Calculated properties

When Ca4EuO10B3 (space group Cm) is calculated with DFT-r2SCAN, the atomic volume is 12.6 A^3/atom. Measurements on InLaO3 (Pnma) find a volume of 13.97 Å³/atom (295 K, diffraction). When InLaO3 (space group P63/mmc) is calculated with DFT-r2SCAN, the atomic volume is 15.7 A^3/atom. We ran DFT-r2SCAN on RhCu2Ba2F12 (space group P-1) and found that its atomic volume is 13.4 A^3/atom. When Au3K3Rb4O2 (space group Immm) is calculated with DFT-r2SCAN, the atomic volume is 33.2 A^3/atom. When AgInCr4Se8 (space group F-43m) is calculated with DFT-r2SCAN, the atomic volume is 22.4 A^3/atom. We ran r2SCAN+rVV10 on PtRb2Se2 (space group Immm) and found that its atomic volume is 28.7 A^3/atom. When melilite-type MnBa2Si2O7 is calculated with r2SCAN+U, the atomic volume is 15.7 A^3/atom. When V2MgO2F8 (space group C2/m) is calculated with r2SCAN+rVV10, the atomic volume is 13.8 A^3/atom. In experiments on SiAs2 (Pa-3), the volume is 18.21 Å³/atom (diffraction). We ran DFT-r2SCAN on pyrite-type SiAs2 (space group Pa-3) and found that its atomic volume is 18.5 A^3/atom. When PdNdAs (space group P63/mmc) is calculated with DFT-r2SCAN, the atomic volume is 21.5 A^3/atom. When CsLi2Cl3 (space group Pbcn) is calculated with r2SCAN+rVV10, the atomic volume is 25.2 A^3/atom. We ran DFT-r2SCAN on ScGd3O6 (space group R-3) and found that its atomic volume is 14.7 A^3/atom.